DFT results

The (110) surface of Sc5Ag4In in P4/mmm (4.8 Å film) was studied in HSEsol, where its calculated band gap equals 0.00 eV.
Within PBEsol+SOC, orthorhombic RuCo2Ni2RhAl6 in Pmm2, no. 25 is found to have a calculated band gap of 0.00 eV.
Within HISS, trigonal Ra2SrPo3 (10-10) in P-3m1, no. 164 (film thickness 13.1 Å) (remark: doubtful: the cell's symmetry or starting geometry may have kept it from a lower structure) is found to have a calculated band gap of 1.28 eV.
tetragonal BaRh2GaAs (100) in I4mm, no. 107 (film thickness 6.3 Å) was studied in HSE06, where its calculated band gap equals 0.00 eV.
Within MS-B86bl, tetragonal BaIn6Ga2 in P4/mmm, no. 123 is found to have a calculated band gap of 0.00 eV.
monoclinic RhNbO4 (001) in P2/c, no. 13 (film thickness 5.1 Å) was studied in HISS, where its calculated band gap equals 2.93 eV.
The (100) surface of TaWN in P4/nmm (9.2 Å film) was studied in HSE06, where its calculated band gap equals 0.00 eV.
Measurements on bulk RuGa2 (Fddd) find a band gap of 0.36 eV (polycrystal, 95% dense, Arrhenius fit of resistivity above 500 K). Within r2SCAN, orthorhombic RuGa2 (001) in Fddd, no. 70 (film thickness 6.5 Å) is found to have a calculated band gap of 0.00 eV.